Simulation summary

Compound; Symmetry; Case; Functional; Remark; Result; observed
KLa2TaO6; R3; neutral O vacancy (3-fold site), 30-atom cell; r²SCAN; -; average outward displacement of the defect's nearest neighbors -0.009 Å; -
monoclinic magnesium zinc oxide MgZn5O6; C2/m; -; rigid-ion Morse (force field); -; mean atomic volume 9.1 Å^3/atom; -
(0 0 1)-oriented orthorhombic intermetallic ScPtAl surface; Pnma; 7.5 Å slab; HSE; -; work function φ 3.60 eV; -
CoAg2Cu; Pmm2; -; HSE; doubtful: the run may have ended in a false, metastable or unconverged electronic or spin state; largest single-site spin moment (m_max) 2.453 μ_B; -
tetragonal hafnium silicide Hf8Si; I4/mmm; Zr incorporated on the Hf sublattice (next to 10 Hf and 2 Si), 1/24 substitution; OFR2; doubtful: it includes the strain energy of another functional's geometry; substitution energy -0.06 eV; -
WTiO4; P21212; (100) surface, 7.0 Å film; DFT-LDA; doubtful: it includes the strain energy of another functional's geometry; γ_surf 1.69 J/m2; -
CaAgAl6; P4/mmm; neutral Al vacancy (5-fold site), 32-atom cell; r²SCAN; -; "average outward displacement of the defect's nearest neighbors -0.191 Å; maximum change in position of a host atom 0.198 Å"; -
magnesium metasilicate post-perovskite; Cmcm; Ag incorporated on the Mg sublattice, 1/12 substitution; HSE; -; "lattice parameter a 2.681 Å; unit-cell parameter b 9.164 Å; c lattice constant 6.692 Å; ⟨d⟩ from the doped site to its 8 NNs 2.278 Å; lattice volume change on a per-atom basis 1.651 %"; -
orthorhombic CaScCuS2Te; Cmcm; -; HSE; -; "calculated widest band gap in the vicinity of the Fermi level 0.848 eV; calculated highest occupied to lowest unoccupied eigenvalue gap 0.848 eV"; -
tetragonal strontium platinum germanide SrPt4Ge2; P4_2/mnm; neutral Sr-site vacancy, pure-element reservoirs, 28-atom supercell; LAK; doubtful: it includes the strain energy of another functional's geometry; E_form 2.10 eV; -
trigonal Mg3Y3PtCuZn; P3; neutral Y-site vacancy, pure-element reservoirs, 27-atom supercell; r²SCAN; -; E_form 2.94 eV; -
Li2RhAl; F-43m; -; r²SCAN; -; "lattice parameter a 5.957 Å; ρ_calc 4.518 g/cm3; mean nearest-neighbour distance 2.579 Å; mean interatomic distance between aluminum and its 8 nearest neighbouring atoms 2.579 Å"; a = 6.011 Å (diffraction)